Calculated properties

[hybrid DFT (HSE06)] CuBr, sheet: calculated Eg (direct) = 3.169 eV
[DFT (PBEsol)] Na2WTiS4 (space group #156), 1 GPa: DOS within ~0.2 eV of EF = 0.520 states/eV per atom, spin polarization P close to the Fermi level = -5.44 %, largest atomic spin magnetic moment = 0.431 Bohr magnetons
[DFT (PBE)] SiO2 (space group #70), +0.5% axial strain in the [100] direction: orientationally averaged effective hole mass (harmonic average) = 2.362 m₀, strain-induced change in total energy = 0.172 meV/atom, uniaxial stress (tension positive) = 0.519 GPa
[DFT (LDA)] Ni3Ag (space group Cmmm): net magnetization = 0.35 μB/atom
[DFT (PBEsol)] PtCo3Rh (space group #160), +1.6% (0001) biaxial strain, out-of-plane dimension fixed: net magnetization = 1.21 μB/atom
[r²SCAN+SOC] Nb6TaP7 (space group #166): DOS within ~0.4 eV of EF = 0.676 states/eV per atom
[DFT (PBE)] Ti2PbBaO6 (space group #123): enthalpy of formation = -2.68 eV per atom
[MACE-MPA-0 (machine-learned potential)] MgPbS2 (space group #166): K0 = 60 GPa
[DFT (PBE)] Pb2ZrTiO6 (space group Amm2): lowest q = 0 optical phonon frequency ν_opt (minus sign if imaginary) = 45.17 cm^-1, relative permittivity εr (electronic contribution, averaged over directions) = 6.142, direction-averaged n(0) = 2.478; vs experiment: PbZr0.5Ti0.5O3 (alloy, P4mm): refractive index 2.54 (film, ellipsometry at 633 nm); PbZr0.5Ti0.5O3 (perovskite, P4mm): electronic permittivity 5.64 (film, spectroscopic ellipsometry)
[PBE+D3(BJ)] VSn2NbSe8 (space group P2/m), on the lattice of VSn2NbS8: DOS within ~0.4 eV of EF = 0.386 states/eV per atom, spin polarization P close to the Fermi level = 20.26 %, largest atomic spin magnetic moment = 1.138 Bohr magnetons
[DFT (r2SCAN)] bcc Li: calculated E_gap = 0.00 eV; vs experiment: band gap 0 eV (bcc, a metal, no gap)
[DFT (PBEsol)] Ge2ZrNbO6 (space group #25), 3 GPa: DOS within ~0.2 eV of EF = 0.225 states/eV per atom
[PBE0@PBE] 3C-SiC: calculated E_gap = 2.90 eV; vs experiment: band gap 2.2 eV (β (cubic, diamond-type))
[DFT (PBEsol)] ZrTiO4 (space group #166): length of lattice vector a = 3.515 Å, lattice parameter c = 16.80 Å, density ρ = 5.628 g/cm^3, average nearest-neighbour interatomic distance = 2.088 Å, shortest interatomic distance involving Ti = 2.040 Å; vs experiment: ZrTiO4 (orthorhombic, Pbcn): density 5.15 g/cm³ (theoretical density from unit cell)
[DFT (PBEsol)] InGaCuO4 (space group R3m), +2% uniaxial strain along [0001], other dimensions held: DOS within ~0.2 eV of EF = 0.367 states/eV per atom, spin polarization P close to the Fermi level = -82.59 %, largest atomic spin magnetic moment = 0.612 Bohr magnetons, strain-induced change in total energy = 2.971 meV/atom, uniaxial stress (tension positive) = 4.155 GPa
[DFT (PBE)] AlInCu2Se4 (space group #164): electron effective mass m* = 0.13 m₀
[DFT (PBE)] ω-Ti, 2 GPa (remark: doubtful: the average over energy may be far from the value at the Fermi level itself, and can even change the other way): DOS within ~0.2 eV of EF = 0.966 states/eV per atom
[PET-MAD-S 1.6 (machine-learned potential)] CsGeBrI2 (space group #123): lowest q = 0 optical phonon frequency ν_opt (minus sign if imaginary) = -119.6 cm^-1
[HSE06@PBE] Al2ZnS4, freestanding sheet: calculated Eg (direct) = 2.849 eV
[PET-OMat-S (machine-learned potential)] Si2CO6 (space group C2), -1% biaxial strain in the (001) plane: strain-induced change in total energy = 1.103 meV/atom, half-trace of the in-plane stress tensor (compression negative) = -1.664 GPa
[DFT (PBE)] Al2Ti (space group #65), -1.2% axial strain in the [100] direction: length of lattice vector a = 3.887 Å, cell parameter along the b axis = 12.18 Å, lattice parameter c = 4.022 Å, density ρ = 3.552 g/cm^3, average nearest-neighbour interatomic distance = 2.724 Å, shortest bond length from Ti to its first coordination sphere = 2.721 Å; vs experiment: Al2Ti (Cmmm): a = 3.959, b = 12.094 Å (diffraction, on the paper's own axes); unstrained Al2Ti (I41/amd): density 3.512 g/cm³ (X-ray density)
[DFT (LDA)] ZnMg2O3 (space group #164), +1.2% (0001) biaxial strain: orientationally averaged effective hole mass (harmonic average) = 1.087 m₀, strain-induced change in total energy = 2.993 meV/atom, half-trace of the in-plane stress tensor (compression negative) = 4.580 GPa
[DFT (r2SCAN)] pyrochlore In2Ge2O7, -0.5% (110) biaxial strain: strain-induced change in total energy = 0.597 meV/atom, half-trace of the in-plane stress tensor (compression negative) = -1.845 GPa
[DFT (r2SCAN)] Mo5W3N8 (space group #164), 12 GPa: length of lattice vector a = 2.820 Å, lattice parameter c = 22.77 Å, density ρ = 12.11 g/cm^3, average nearest-neighbour interatomic distance = 2.139 Å, shortest bond length from Mo to its first coordination sphere = 2.126 Å, d_max from Mo to its first coordination shell = 2.225 Å